Simulation summary

orthorhombic InLaO3 (Pnma) / mBEEF / volume: 14.1 Å³ per atom [expt.: volume 13.97 Å³/atom (295 K, diffraction)]
TaNbBi2 (Pmm2), +1% biaxial strain in the (010) plane / HISS / energy relative to the unstrained cell: 0.950 meV/atom / mean in-plane stress, positive in tension: 1.109 GPa
MnV2S4 (P-1), on the lattice of MnCr2S4 / HSE / net magnetic moment: 0.00 μB per atom
Fe2IKO6 (R3) / MVS / largest spin moment on one atom: 3.994 μB
CdMn2Si (P4/mmm) / HSE (remark: doubtful) / bulk modulus: 61 GPa
Al2FeNi (P4/mmm) / MACE-MPA-0 (machine-learned potential) / formation energy: -0.52 eV per atom [expt.: AlFe0.5Ni0.5 (alloy, Pm-3m): formation enthalpy -89 kJ/mol (high-temperature direct synthesis calorimetry)]
ordered Ga0.2Al0.8P (I-4m2) / PET-OMAD-S (machine-learned potential) / volume: 20.4 Å³ per atom
AlAsGa2P2 (P-3m1), under 4.5 GPa / GGA-PBEsol (remark: without LO-TO splitting) / highest zone-center phonon frequency: 299 cm⁻¹
As2CaGeO8 (C2/m) / GGA-PBEsol / calculated smallest direct gap: 2.853 eV
BrIRb (C2/m) / r2SCAN+D3(BJ) (remark: doubtful) / hole mass (harmonic mean over directions): 2.634 m_e
MnRuZn4 (P4/mmm) / GGA-PBEsol (remark: without LO-TO splitting) / highest zone-center phonon frequency: 250 cm⁻¹
PtSe2Te2Zr (P3m1) / rVV10 / formation energy: -0.70 eV per atom
Cu2Nb (I4/mmm), constrained to the NbPt2 lattice / r2SCAN+SOC / density of states within about 0.2 eV of the Fermi level: 0.986 states/eV per atom / mean Fermi velocity: 2.866 10⁵ m/s
Ba2HgNi (R3m), constrained to the Ba2NiZn lattice / HSE / density of states within about 0.2 eV of the Fermi level: 0.628 states/eV per atom / mean Fermi velocity: 3.794 10⁵ m/s
ordered NaBeP0.5As0.5 (P-6m2) / rSCAN / volume: 17.9 Å³ per atom
Al2GaNiRh2Ti3 (Amm2) / r²SCAN / volume: 14.6 Å³ per atom
NbRh2Zn (I4/mmm) / PET-OMAD-S (machine-learned potential) / bulk modulus: 214 GPa
Mo2NSn (R3m) / GGA-PBEsol / volume: 14.5 Å³ per atom
MgCd2Zn2O5 (R3m), +2% biaxial strain in the (10-10) plane / r²SCAN / energy relative to the unstrained cell: 5.562 meV/atom / mean in-plane stress, positive in tension: 3.331 GPa
AsSc2Te (P63/mmc), -1% (0001) biaxial strain / r²SCAN / calculated band gap: 0.00 eV
CN4Nb3Ta2 (P3m1), constrained to the Ta2W3CN4 lattice / HSE / density of states within about 0.2 eV of the Fermi level: 0.184 states/eV per atom
La3Ga (I4/mmm) / HSE / calculated band gap: 0.00 eV [expt.: La3Ga (phase not stated): band gap 0 eV (a metal, no gap)]
B3CsS5 (P1) / r²SCAN / mean electron effective mass: 1.11 electron masses
Nb2TaW3 (Amm2) / GGA-PBEsol (remark: without LO-TO splitting) / highest zone-center phonon frequency: 243 cm⁻¹
TiV (Cmmm), constrained to the TiNb lattice / GGA-PBEsol / net magnetic moment: 0.69 μB per atom
RhMn (Pm-3m) / MS2 / net magnetic moment: 2.05 μB per atom
KLaO2 (P63/mmc) / r²SCAN (remark: doubtful) / hole mass (harmonic mean over directions): 1.823 m_e
HfSnSSe3 (P3m1) / rev-vdW-DF2 / lowest optical phonon at the zone centre (negative if imaginary): 21.76 cm⁻¹
Al2Ga3N4P (R3m), +0.5% (10-10) biaxial strain / HSE / volume: 12.6 Å³ per atom
Mo2S5TeW (P3m1), +1% (0001) biaxial strain / r2SCAN+D3(BJ) / volume: 19.2 Å³ per atom
MoRu2Ni (P-6m2), at 1.5 GPa / GGA-PBEsol / density of states within about 0.2 eV of the Fermi level: 1.306 states/eV per atom / mean Fermi velocity: 3.104 10⁵ m/s / Drude plasma energy (mean over directions): 6.033 eV / Drude plasma energy (in the basal plane): 6.290 eV / Drude plasma energy (along c): 5.484 eV / resistivity times mean free path, ρλ (mean over directions): 5.659 10⁻¹⁶ Ω m²
Al5As3Se3 (Pmm2) / HSE / lattice constant a: 3.953 Å / lattice constant b: 11.85 Å / lattice constant c: 5.675 Å / density: 3.726 g/cm³ / mean distance to the nearest neighbour: 2.403 Å / mean distance from As to its 4 nearest neighbours: 2.454 Å